crystal & space group & case & functional & cell volume per atom [Å³/atom] & measured \\
\hline
ZnAl$_{2}$O$_{4}$ spinel & #227 & - & SevenNet-l3i5 (machine-learned potential) & 9.8 & volume 9.44 Å³/atom (diffraction) \\
Fe$_{2}$PtPd & #47 & - & RPBE & 14.4 & - \\
MgGeO$_{3}$ & #140 & - & rigid-ion Morse (force field) & 9.8 & MgGeO3 (C2/c): volume 10.88 Å³/atom (293 K, diffraction) \\
Cu$_{6}$SbAsS$_{8}$ & #6 & -2.4% biaxial strain in the (100) plane & PET-OMAD-S (machine-learned potential) & 17.8 & - \\